[DFT-HSE06] Ca2SrTe3(10-10) slab (space group P-3m1, no. 164), 11.8-Å-thick slab: calculated smallest direct gap = 1.261 eV
[HSE12] SnGaBa2As(010) slab (space group P21/m, no. 11), 6.9-Å-thick slab: calculated smallest direct gap = 0.296 eV
[HISS] HfZrS2Se2 (space group P21/m), sheet, 1 layer: calculated smallest direct gap = 1.909 eV
[HSE12s] CsGeBiBr6(11-20) slab (space group P312, no. 149), 14.5-Å-thick slab: calculated smallest direct gap = 3.542 eV
[SG4] Zr2Pt3Se10 (space group C2/m), sheet, 2 layers: calculated smallest direct gap = 0.550 eV
[DFT-HSE06] MgHgSe2 (space group I-42d), (110) surface, 4.2 Å film: calculated smallest direct gap = 2.814 eV
[HISS] W2SnS5Te (space group Cm), sheet, 2 layers: calculated smallest direct gap = 0.850 eV
[DFT-r2SCAN] GaCaLiF6(11-20) slab (space group P312, no. 149), 7.6-Å-thick slab: calculated smallest direct gap = 6.124 eV
[DFT-PBEsol] PdRb2O2(010) slab (space group Immm, no. 71), 9.2-Å-thick slab: calculated smallest direct gap = 0.484 eV
[r²SCAN+rVV10] Cd2Cs2SPo2(010) slab (space group C2/m, no. 12), 11.8-Å-thick slab: calculated smallest direct gap = 1.748 eV
[DFT (LDA)] Au2Cs3Br (space group P4/mmm, no. 123): calculated smallest direct gap = 2.317 eV
[DFT-HSE06] Ga5NP3As(11-20) slab (space group R3m, no. 160), 3.8-Å-thick slab: calculated smallest direct gap = 3.000 eV
[DFT-HSE06] InGa4As2Sb3 (space group R3m), (11-20) surface, 6.4 Å film: calculated smallest direct gap = 0.943 eV
[N12-SX] CdS (space group P42/mnm, no. 136): calculated smallest direct gap = 2.362 eV [observed: CdS (wurtzite, P63mc): band gap 2.5 eV (bulk)]
[HSE12s] Al2In2AsSb3(010) slab (space group P1, no. 1), 4.4-Å-thick slab: calculated smallest direct gap = 1.998 eV
[DFT-HSE06] Mg2GeO4 (space group Fddd, no. 70): calculated smallest direct gap = 5.054 eV [observed: Mg2GeO4 (spinel, Fd-3m): optical gap 5.1 eV (film, spectroscopic ellipsometry)]
[HISS] ZnBeGe2As4(100) slab (space group I-42m, no. 121), 11.1-Å-thick slab: calculated smallest direct gap = 0.188 eV
[HSE06+D3] HfTe5 (space group Cm), sheet, 1 layer: calculated smallest direct gap = 1.081 eV [observed: bulk HfTe5 (Cmcm): band gap 0.03 eV (single crystal, Arrhenius fit of resistivity)]
[DFT-HSE06] CaPbO3 (space group Pnma), (001) surface, 11.3 Å film: calculated smallest direct gap = 1.685 eV
[DFT (LDA)] HgZn2S3 (space group P21), (110) surface, 11.4 Å film: calculated smallest direct gap = 1.475 eV
[DFT-r2SCAN] Tl3SeF (space group P21/m), (010) surface, 8.4 Å film: calculated smallest direct gap = 2.008 eV
[HSE06@PBE] LiC2HO2 (space group P-1, no. 2): calculated smallest direct gap = 4.758 eV
[HISS] Mg3Se2Te(010) slab (space group Cc, no. 9), 13.0-Å-thick slab: calculated smallest direct gap = 3.789 eV
[DFT-r2SCAN] HgCaO2(11-20) slab (space group P63/mmc, no. 194), 3.6-Å-thick slab: calculated smallest direct gap = 3.306 eV
[SOGGA] CsClF (space group I4/mmm), (110) surface, 12.0 Å film: calculated smallest direct gap = 3.263 eV
[DFT-HSE06] Sc2PBi (space group R-3m), (11-20) surface, 3.8 Å film: calculated smallest direct gap = 1.317 eV
[DFT-PBEsol] BiAuTe(001) slab (space group P213, no. 198), 6.9-Å-thick slab: calculated smallest direct gap = 0.511 eV
[WC] PdLiRbF6 (space group P312, no. 149): calculated smallest direct gap = 2.220 eV
[DFT-HSE06] RbPO3 (space group P21/c, no. 14): calculated smallest direct gap = 6.998 eV
[HISS] HgTlCl3(010) slab (space group Pnma, no. 62), 8.6-Å-thick slab: calculated smallest direct gap = 4.459 eV [observed: bulk HgTlCl3 (Pnma): band gap 2.74 eV (single crystal, 292 K, optical absorption edge)]
[DFT-r2SCAN] HgCd4S4Te (space group Imm2, no. 44): calculated smallest direct gap = 0.650 eV
[DFT-HSE06] HgAg2SiS3Te(010) slab (space group Cm, no. 8), 4.0-Å-thick slab: calculated smallest direct gap = 2.626 eV